Computed values

Calculations on K2Ag2GeS4 [Fddd, #70] with r2SCANh yield a theoretical band gap E_g of 2.81 eV.

Calculations on TiAg3 [P4/nmm, #129] with r²SCAN yield a formation energy from the elements of -0.03 eV atom⁻¹.

Calculations on a (20-21) slab of Fe3InSn2 [P6/mmm, #191] with r²SCAN yield a work function φ of 4.23 eV.

With r2SCAN+D4, we obtain for orthorhombic Sb2Se3 [Pnma] a compression modulus of 24 GPa. In experiments on Sb2Se3 (Pnma), the bulk modulus is 30 GPa (powder, pressure-volume equation of state).

Calculations on Sm2Si2O7 [P21/c, #14] with r²SCAN yield a modulus of rigidity (G) of 55 GPa and a Young modulus of 142 GPa.

With r²SCAN, we obtain for a (112) slab of NdMg2Ga4 [Immm, #71] a work function φ of 3.96 eV.

Calculations on wurtzite GaP [P63mc, #186] with G0W0@r2SCAN (with r2SCAN's spin-orbit coupling added) yield a theoretical lowest direct energy gap at the G0W0 level including spin–orbit interaction of 2.31 eV and a theoretical direct QP gap minus fundamental QP gap (G_0W_0, SOC included) of 0.00 eV.

With r²SCAN, we obtain for A15 V3Pd a maximum atomic magnetic moment μ_max of 0.91 μB, a magnetization of 0.00 T, a Fermi-level spin polarization magnitude of 0.00 % and an E(lowest non-FM order) − E(FM) of -36 meV per magnetic atom.

Calculations on Cu2BeGeSe4 [I-4, #82] with r²SCAN yield a net magnetic moment μ of 0.00 Bohr magnetons per atom.

Calculations on ErCu3S3 [R-3] with HSE06 yield an average volume per atom of 17.6 Å³/atom.

Calculations on BiSc4Te3 [P63/mmc, #194] with r2SCAN+rVV10 yield an area-weighted mean surface energy from the Wulff construction of 0.86 J/m2, a relative area of the most exposed facet family in the Wulff construction of 41 %, a particle flatness (Wulff model) of 1, a degree of elongation of the equilibrium particle shape of 1.19, a sphericity of the Wulff shape of 0.94 and a nanoparticle formation energy (size 5 nm) of -1.064 eV atom⁻¹.

With r2SCAN+rVV10, we obtain for Sc3P2 [Pnma, #62] a formation energy from the elements of -1.44 eV atom⁻¹.